Calculated properties

| compound | symmetry | case | theory | remark | result | lab value |
|---|---|---|---|---|---|---|
| CuAu-ordered InGaSb2 | - | - | PW91 | without LO-TO splitting | ω_max(Γ) 191 cm⁻¹ | - |
| ZrPtSi | F-43m | on the lattice of TiPtSi | PBEsol | - | bulk modulus B 265 GPa | - |
| trigonal Ag2AuCl3 | P-3m1, trigonal | - | PBEsol | - | length of lattice vector a 3.911 Å; lattice parameter c 9.138 Å; theoretical density 7.121 g/cc; ⟨d_NN⟩ 2.721 Å | - |
| InBi | F-43m | - | PBE | - | length of lattice vector a 6.854 Å; theoretical density 6.681 g/cc; ⟨d_NN⟩ 2.968 Å; d_min(Bi–any atom) 2.968 Å | - |
| monoclinic ZnCdV2O7 | C2, monoclinic | C2 configuration, 33% heteroatomic pairs | PBEsol | - | theoretical density 4.512 g/cc; ⟨d_NN⟩ 1.781 Å; length of lattice vector a 10.46 Å; lattice constant b 8.860 Å; lattice parameter c 6.772 Å; cell angle beta (conventional cell) 113.3 degrees | - |
| CsMn2P2 | I4/mmm | - | PBE | - | length of lattice vector a 3.816 Å; lattice parameter c 14.80 Å; theoretical density 4.695 g/cc; ⟨d_NN⟩ 2.550 Å; shortest Mn–neighbor distance in the first coordination shell 2.274 Å; longest center-to-vertex distance in the Mn coordination polyhedron 2.274 Å | a = 4.098, c = 14.215 Å (diffraction) |
| BiLiOS | P4/nmm | - | vdW-DF-cx | - | Hill-averaged shear modulus G_H 40.99 GPa; VRH-averaged elastic modulus E 103.3 GPa; elastic modulus C11 144.7 GPa; elastic modulus C12 62.78 GPa; elastic modulus C13 43.53 GPa | - |
| PtNi3Ge2Si2 | P4mm | -3% biaxial strain in the (001) plane, other dimensions held | PBEsol | - | DOS within ~0.2 eV of E_F 0.314 states/eV per atom | - |
| emplectite CuBiS2 | - | (001) biaxial strain, ε = +3.6% | PBE | - | strain energy per atom 9.780 meV/atom | - |
| trigonal Ga4Te2SeS | P3m1, trigonal | - | LDA | - | Hill-averaged shear modulus G_H 16.91 GPa; VRH-averaged elastic modulus E 43.03 GPa; elastic modulus C11 88.29 GPa; elastic modulus C12 26.64 GPa; elastic modulus C13 15.44 GPa | - |
| cubic ZrTiIr4 | F-43m, cubic | - | PET-OMAD-S (machine-learned potential) | - | average volume per atom 16.0 Å3/atom | - |
| CuPt-ordered InGaP2 | R3m | - | WC | - | direction-averaged hole mass m_h (harmonic mean) 0.156 m_0 | - |
| ψ-Au3In2 | - | +2.4% equibiaxial strain in (0001), other strain components zero | PBE | - | ⟨d_NN⟩ 2.862 Å; shortest In–neighbor distance in the first coordination shell 2.829 Å; longest center-to-vertex distance in the In coordination polyhedron 3.511 Å | - |
| Mg3ZnO4 | P2/m | - | SevenNet-0 (machine-learned potential) | - | formation enthalpy -2.39 eV atom⁻¹ | - |
| HfZr2TiO8 | Pm | +2.4% biaxial strain in the (001) plane, other dimensions held | PBEsol | doubtful | direction-averaged hole mass m_h (harmonic mean) 1.727 m_0 | - |
| monoclinic VSnS4 | C2/m, monoclinic | - | LDA | - | average volume per atom 18.6 Å3/atom | - |
| orthorhombic CaMgAsI | Pmm2, orthorhombic | - | PBE | - | effective mass of electrons 0.21 m_0 | - |
| tetragonal SrCaZr2O6 | P4/mmm, tetragonal | - | HSE06@PBE | - | computed E_gap 5.22 eV | - |
| tetragonal Pb2TiSnO6 | P4/mmm, tetragonal | - | PBE | without LO-TO splitting | ω_max(Γ) 674 cm⁻¹ | - |
| tetragonal Cs3ZnBr5 | I4/mcm, tetragonal | (001) biaxial strain, ε = -3% | r²SCAN | doubtful | direction-averaged hole mass m_h (harmonic mean) 1.978 m_0 | - |
| NiAs-type MoN | P63/mmc | - | PBE | - | lowest Γ-point phonon frequency excluding acoustic modes (imaginary reported as negative) 148.8 cm⁻¹ | - |
| hexagonal Ni3Pd | P-6m2, hexagonal | - | EAM (force field) | - | bulk modulus B 141 GPa | - |
| VNbO4 | Imm2 | - | revPBE | - | largest atomic spin magnetic moment 1.615 μB | - |
| monoclinic Ta5NbC2N4 | Cm, monoclinic | +3% uniaxial deformation along [001], cell otherwise fixed | PET-OMat-S (machine-learned potential) | - | strain energy per atom 15.31 meV/atom; longitudinal stress in uniaxial tension (+) or compression (−) 13.59 GPa | - |
| cubic Ca2OsH6 | Fm-3m, cubic | lattice fixed to that of Sr2OsH6 | HSE06@PBE | - | computed E_gap 3.78 eV | - |
| monoclinic Sn2GeSiO8 | P2/m, monoclinic | (001) biaxial strain, ε = -1% | PBEsol | - | average volume per atom 10.3 Å3/atom | - |
| tetragonal NbCrCSi | P4/mmm, tetragonal | - | MACE-MPA-0 (machine-learned potential) | - | Hill-averaged shear modulus G_H 54.01 GPa; VRH-averaged elastic modulus E 141.6 GPa; elastic modulus C11 321.0 GPa; elastic modulus C12 226.4 GPa; elastic modulus C13 5.26 GPa; elastic modulus C33 169.5 GPa | - |
| wurtzite cadmium telluride | P63mc, hexagonal | - | r²SCAN | - | average volume per atom 35.3 Å3/atom | CdTe (F-43m): volume = 34.01 Å³/atom (diffraction) |
| trigonal Ga3As2Sb | P3m1, trigonal | - | PBEsol | - | ⟨d_NN⟩ 2.491 Å; length of lattice vector a 4.126 Å; lattice parameter c 10.12 Å; average Ga-site bond length (4 nearest neighbors) 2.529 Å | - |
| wurtzite gallium(III) phosphide | - | +2% equibiaxial strain in (10-10), other strain components zero | HSE06@PBE | - | computed minimum vertical band gap 2.059 eV | GaP (P63mc): band gap = 2.19 eV (nanostructure, film, 10 K, photoluminescence excitation) |
| WMoSeTe2S | P3m1 | +0.5% biaxial strain in the (0001) plane | PBEsol | doubtful | effective mass of electrons 0.89 m_0 | - |
| MnB2 | P6/mmm | +1.6% biaxial strain in the (0001) plane | PBEsol | - | DOS within ~0.4 eV of E_F 0.253 states/eV per atom; largest atomic spin magnetic moment 2.148 μB; strain energy per atom 7.512 meV/atom; average in-plane stress (tensile positive) 9.937 GPa | unstrained MnB2 (P6/mmm): ordered moment = 2.6 μB (for Mn, by neutron diffraction) |